Computed values

| Crystal | Space group | System | Theory | Remark | Result | experimental value |
|---|---|---|---|---|---|---|
| YHfSb | P4/nmm | (001) surface, 8.1 Å film | LDA | doubtful | workfunction 2.11 eV | - |
| Pb3Zr2TiO9 | P3m1 | neutral Pb vacancy (site 1 of 3), 30-atom cell | r²SCAN | - | net μ_spin per cell 1.915 μB; largest local spin magnetic moment μ_spin 0.230 μB | - |
| MnPdP (manganese palladium phosphide) | P31m, no. 157 | - | HISS | - | DOS within ~0.4 eV of EF 0.248 states/eV per atom; electron spin polarization in an energy window around EF 23.77 %; largest local spin magnetic moment μ_spin 3.902 μB | - |
| MoTe2 (molybdenum telluride) | P6_3mc, no. 186 | 2D slab, 3-layer slab | HSE06 | - | calculated Eg 1.41 eV | MoTe2 (P63/mmc): optical gap 1.19 eV (film, 1 layer, 2 K, photoluminescence) |
| intermetallic TaMo5 | P-3m1, no. 164 | (11-20) slab, 4.5 Å thin film | HSE06 | - | DOS within ~0.2 eV of EF 0.881 states/eV per atom | - |
| intermetallic Nb3Ru | - | slab cut parallel to the (010) plane, film thickness ~9 Å, {110}-oriented with respect to the parent cubic axes | LDA | - | DOS within ~0.2 eV of EF 0.860 states/eV per atom | - |
| W2Mo3S10 | Cm | sheet, 2 layers | r²SCAN+D3(BJ) | doubtful | ionization potential (IP) 5.60 eV | - |
| BaPdO3 (barium palladium oxide) | C2/m, no. 12 | - | GGA-PBEsol | - | lowest optical phonon frequency at Γ (imaginary shown as negative) 54.48 cm^-1 | - |
| K2SiP2 | Ibam, no. 72 | - | revTPSS | - | calculated Eg 1.39 eV | - |
| Ag2GeTe3 | Cmc2_1, no. 36 | (110) slab, 6.6 Å thin film | GGA-PBEsol | - | ionization potential (IP) 5.10 eV | - |
| ordered Sn0.5Ge0.125Si0.375 | P1, no. 1 | neutral V_Sn (next to 2 Si and 2 Sn), 32-atom cell, chemical potentials of the pure elements | r²SCAN | - | energy of formation 1.56 eV | - |
| RbAmO2F2 | R-3m, no. 166 | (11-20) slab, 8.5 Å thin film | LDA+U | - | EA 3.63 eV | - |
| CaPd2Sn | P63/mmc | - | HSE06 | - | calculated Eg 0.00 eV | - |
| ordered Hf0.25Zr0.75Bi | Pmmn, no. 59 | Sn_Bi (site 1 of 3), 1 in every 16 substituted | MS0 | - | DOS within ~0.4 eV of EF 0.578 states/eV per atom | - |
| ordered In0.5Ga0.5S0.125Se0.875 | P1, no. 1 | neutral V_Ga (site 4 of 4), 32-atom cell, chemical potentials of the pure elements | vdW-DF3-opt2 | doubtful: it includes the strain energy of another functional's geometry | energy of formation 2.30 eV | - |
| CdTe (cadmium telluride) | Pbca, no. 61 | (010) slab, 13.8 Å thin film | MACE-MPA-0 (machine-learned potential) | - | surface energy per unit area 0.09 J m-2 | - |